Computed values

We ran PET-OMat-S (machine-learned potential) on tetragonal ScPd₅In₂ in I4/mmm and found that its bulk modulus is 127 GPa.
When cubic Ca₆SnSiNF in F4̄3m is calculated with HISS, the bulk modulus is 52 GPa.
When rhombohedral Y₂SSe₂ in R3m (lattice fixed to that of Bi₂SSe₂) is calculated with r2SCAN+D3(BJ), the bulk modulus is 25 GPa.
As measured, GaTe (C2/m) has a bulk modulus of 36.1 GPa (high-pressure diffraction). We ran DFT-HSE06 on NaCl-type GaTe and found that its bulk modulus is 54 GPa.
We ran DFT-r2SCAN on tetragonal LaCu₄Sn₂ in I4/mcm (lattice fixed to that of SrCu₄Sn₂) and found that its bulk modulus is 91 GPa.
When tetragonal Ba₂HfO₄ in I4/mmm (pressurized to 15 GPa) is calculated with DFT-PBEsol (remark: doubtful: two programs disagree under PBEsol), the bulk modulus is 191 GPa.
We ran DFT-HSE06 on TaCoGe2 in P4/nmm and found that its bulk modulus is 187 GPa.
When rhombohedral LaFAt₂ in R3m is calculated with PET-MAD-S 1.6+D3(BJ) (machine-learned potential), the bulk modulus is 27 GPa.